First-principles data

With r²SCAN, we obtain for Br4CsInK2 (I4/mmm) (P = 2 GPa) a computed smallest direct gap of 2.644 eV. Calculations on C20H8N2S4 (P21/c) (P = 1 GPa) with DD-RSH-CAM yield a computed smallest direct gap of 3.459 eV. With HSE, we obtain for AgCuS (silver copper sulfide) (Cmcm) (under biaxial strain of -3% in the (001) plane, other dimensions fixed) a computed smallest direct gap of 0.744 eV. In experiments on unstrained AgCuS (room-temperature orthorhombic (beta), Cmc21), the band gap is 0.9 eV (optical diffuse reflectance). With HSE, we obtain for HgZnSeTe (P3m1) a computed smallest direct gap of 0.203 eV.